* K2Zr3H14 in R-3m, rhombohedral: PBE mean atomic volume 12.2 Å³ per atom
* Bi2O2S in P-3m1, trigonal: r2SCAN+rVV10 mean atomic volume 18.3 Å³ per atom
* Be2NbN3 in Cc, monoclinic: r2SCAN mean atomic volume 9.6 Å³ per atom
* K2Mn2FeS4 in Ccc2: PBE mean atomic volume 22.0 Å³ per atom
* L10 CoNi: PBE mean atomic volume 10.9 Å³ per atom
* Sr3BiN in Pm-3m, cubic: HSE06 mean atomic volume 28.4 Å³ per atom
* Ra4Pa2O9 in P63/m, hexagonal, nonmagnetic calculation: r2SCAN mean atomic volume 21.3 Å³ per atom
* CsCo2S2 in I4/mmm, tetragonal: r2SCAN mean atomic volume 20.8 Å³ per atom
* LiAlSiO4 in R3, rhombohedral: r2SCAN mean atomic volume 14.0 Å³ per atom [lab value: LiAlSiO4 (Pna21): volume = 11.54 Å³/atom (diffraction)]
* RbPt3AuSn4 in Cm, monoclinic: r2SCAN mean atomic volume 25.2 Å³ per atom
* CsAlF4 in P-62m, hexagonal: r2SCAN mean atomic volume 16.0 Å³ per atom [lab value: volume = 16.12 Å³/atom (diffraction)]
* RbTlAu2I4 in I422, tetragonal: r2SCAN+rVV10 mean atomic volume 38.0 Å³ per atom
* YAlTeO6 in P312, trigonal: r2SCAN mean atomic volume 11.9 Å³ per atom
* Na3Rh7B6 in F222, orthorhombic: r2SCAN mean atomic volume 13.4 Å³ per atom
* Li2CeAs2 in P-3m1, trigonal: PBE mean atomic volume 21.7 Å³ per atom
* Li2MgC in Fm-3m, cubic: r2SCAN mean atomic volume 9.9 Å³ per atom
* CaLaCo2O6 in P21, monoclinic: r2SCAN mean atomic volume 10.6 Å³ per atom
* YPd2Si2 in P4/nmm, tetragonal: r2SCAN mean atomic volume 17.1 Å³ per atom
* NaAlS2 in P43212, tetragonal: r2SCAN mean atomic volume 22.2 Å³ per atom
* CoBe3 in P63/mmc: r2SCAN mean atomic volume 8.2 Å³ per atom
* Sr2Sb2Te in I4/mmm, tetragonal: PBE mean atomic volume 34.1 Å³ per atom
* BaAl2O(BO3)2 in C2, monoclinic, nonmagnetic calculation: r2SCAN mean atomic volume 15.8 Å³ per atom
* Sn2Se3 in Cmcm, orthorhombic: PBE mean atomic volume 27.8 Å³ per atom
* C6H2O2Cl2 in P21/c, monoclinic: r2SCAN+D4 mean atomic volume 13.1 Å³ per atom [lab value: volume = 13.34 Å³/atom (90 K, diffraction)]